Computed values

Formula & Space group & lab value & Theory & Remark & Result \\
\hline
ReOF$_{4}$ & No. 15 & - & HSE06 & - & calculated least direct gap 3.07 eV \\
C$_{7}$H$_{10}$Al$_{3}$FNO$_{12}$P$_{3}$ & No. 2 & - & r²SCAN+rVV10 & - & calculated least direct gap 3.92 eV \\
Y$_{2}$MgTe$_{4}$ & No. 12 & - & HSE06 & - & calculated least direct gap 1.69 eV; calculated band gap with spin-orbit coupling 1.25 eV; calculated least direct gap with spin-orbit coupling 1.40 eV \\
Ba5SrS6 & C2/m & - & HSE06 & - & calculated least direct gap 3.30 eV; calculated band gap with spin-orbit coupling 3.10 eV \\
CsLi$_{2}$TeI & No. 107 & - & r²SCAN+rVV10 & - & calculated least direct gap 3.29 eV; calculated band gap with spin-orbit coupling 3.03 eV \\
CsHg$_{2}$F$_{5}$ & No. 71 & - & HSE06 & - & calculated least direct gap 3.74 eV; calculated band gap with spin-orbit coupling 3.11 eV; calculated least direct gap with spin-orbit coupling 3.57 eV \\
Mg4B6O12S & I-43m & - & HSE06 & - & calculated least direct gap 7.29 eV; calculated band gap with spin-orbit coupling 7.28 eV \\
Bi$_{12}$SnO$_{20}$ & No. 197 & band gap 2.86 eV (powder, 295 K, diffuse reflectance) & HSE06 & - & calculated least direct gap 3.97 eV; calculated band gap with spin-orbit coupling 3.22 eV; calculated least direct gap with spin-orbit coupling 3.45 eV \\
In$_{4}$SnBr$_{6}$ & No. 128 & - & r²SCAN+rVV10 & - & calculated least direct gap 1.83 eV; calculated band gap with spin-orbit coupling 1.56 eV \\
FeRu$_{2}$(CO)$_{6}$Cl$_{6}$·3H$_{2}$O & No. 2 & - & r²SCAN+U+rVV10 & - & calculated least direct gap 2.65 eV \\
Zn$_{4}$MnO$_{5}$ & No. 8 & - & r²SCAN+U & - & calculated least direct gap 0.89 eV \\
GeOF$_{2}$ & No. 12 & - & r²SCAN+rVV10 & - & calculated least direct gap 4.88 eV \\
Rb$_{3}$Ho(BO$_{3}$)$_{2}$ & No. 164 & - & HSE06 & 4f levels left out & calculated least direct gap 4.36 eV \\
C6H5AgN2S & P212121 & - & HSE06 & - & calculated least direct gap 3.67 eV; calculated band gap with spin-orbit coupling 3.46 eV \\
C9H8N2O7S & P-1 & - & HSE06 & - & calculated least direct gap 2.85 eV; calculated band gap with spin-orbit coupling 2.82 eV \\
KS$_{2}$O$_{3}$ & No. 9 & - & HSE06 & - & calculated least direct gap 5.15 eV; calculated band gap with spin-orbit coupling 5.12 eV \\